First-principles data

| Compound | Space group | Case | Method | Remark | Result | observed |
|---|---|---|---|---|---|---|
| MgSc₄AgZn₂ | R3̄m, #166 | (112̄0) slab, slab thickness = 4.8 Å | r2SCAN+SOC | - | N(E) within ~0.2 eV of E_F 1.229 states/eV per atom | - |
| Ti₂Mn₃Te₄ | Cm, #8 | - | PBEsol+DMFT | - | calculated bandgap energy 0.00 eV | - |
| Y2AgZn4Al3 | P-4m2 | neutral Zn vacancy (site 2 of 3), 30-atom cell, from the pure elements | LDA | doubtful: it includes the strain energy of another functional's geometry | E_form 1.35 eV | - |
| Li₄ZnN₂ | R3̄m, #166 | (112̄0) slab, slab thickness = 7.2 Å | mBEEF | - | ionisation energy 4.09 eV | - |
| Al6As5Sb | P3m1 | Ti substituting for Al (site 6 of 6), 1 in 24 | PBEsol | - | total magnetic moment per cell 1 μB; largest on-site spin moment 0.695 μB | - |
| NbW₂S₅Te | Cm, #8 | point defect As_S (site 2 of 5), 10% As doping | rVV10 | - | N(E) within ~0.4 eV of E_F 0.514 states/eV per atom | - |
| InGa₄AlN₆ | P3, #143 | - | r2SCAN | - | atomic volume 11.9 Å^3/atom | - |
| KRuO₃ | R3̄m, #166 | - | HSE06 | - | N(E) within ~0.4 eV of E_F 0.290 states/eV per atom | - |
| Ti₃IrO | I4/mcm, #140 | point defect V_O⁰, 30-atom supercell | r2SCAN | - | N(E) within ~0.4 eV of E_F 0.747 states/eV per atom | - |
| Sr₂Cu₃Al₆ | - | (101̄0) thin film, about 13 Å thick, orientation given in the ordered crystal's axes, with gold in place of the outermost copper | r2SCAN | - | N(E) within ~0.2 eV of E_F 0.374 states/eV per atom | - |
| ruthenium | R3̄m, #166 | - | r2SCAN+D3(BJ)-ATM+SOC | - | N(E) within ~0.4 eV of E_F 0.862 states/eV per atom | - |
| HfIr₃ | Pm3̄m, #221 | - | PET-MAD-S 1.6 (machine-learned potential) | - | bulk modulus 251 GPa | bulk modulus 279 GPa (powder, high-pressure X-ray diffraction) |
| CaTi₄O₈ | R3̄m, #166 | point defect V_O⁰ (site 2 of 2), 26-atom supercell | r2SCAN | - | N(E) within ~0.4 eV of E_F 0.458 states/eV per atom | - |
| CsLiI₂ | Immm, #71 | (001) slab, slab thickness = 8.6 Å | PET-OMat-S (machine-learned potential) | - | surface energy 0.13 J/m² | - |
| Pd3Cu2 | P4/mmm | (110) surface, 7.7 Å film | r2SCAN | - | calculated bandgap energy 0.00 eV | - |
| perite PbBiO₂Cl | - | (110) slab, slab thickness = 10.2 Å | OFR2 | doubtful: it includes the strain energy of another functional's geometry | surface energy 0.44 J/m² | - |
| Sc₅GeTe₅ | P1̄, #2 | - | r2SCAN+SOC | - | N(E) within ~0.4 eV of E_F 0.308 states/eV per atom | - |
| Hf₂Ga₂Al | Fdd2, #43 | point defect Al_Hf⁰, 30-atom supercell, elemental reference states | HSE06 | doubtful: it includes the strain energy of another functional's geometry | E_form 2.31 eV | - |
| HgZnTe₂ | C222, #21 | point defect V_Te⁰ (site 2 of 2), 24-atom supercell, elemental reference states | PBEsol | doubtful: it relaxed to a cell whose proportions differ from the given one's by over 8% | E_form 1.94 eV | - |
| Y₃Rh₂In | P4/mmm, #123 | (110) slab, slab thickness = 7.2 Å | HSE06 | doubtful: it includes the strain energy of another functional's geometry | surface energy 1.18 J/m² | - |
| Sc₂Zr₃Zn₂ | R3m, #160 | (112̄0) slab, slab thickness = 4.8 Å | HSE03 | - | work function 3.62 eV | - |
| Mo₂CoAl₉ | P1, #1 | point defect V_Al⁰ (site 5 of 5), 36-atom supercell | HSE06 | - | N(E) within ~0.4 eV of E_F 0.369 states/eV per atom | - |
| MgIrAgIn | F4̄3m, #216 | point defect Ag_Ir⁰, 32-atom supercell, elemental reference states | OFR2 | doubtful: it includes the strain energy of another functional's geometry | E_form 0.28 eV | - |
| TaVGe | P6̄2m, #189 | - | PBEsol | - | C13 164.1 GPa; C33 242.2 GPa; C44 132.2 GPa; largest on-site spin moment 0.882 μB; polycrystalline Poisson's ratio ν (Hill average) 0.301; polycrystalline P-wave velocity 5.366 km s⁻¹ | - |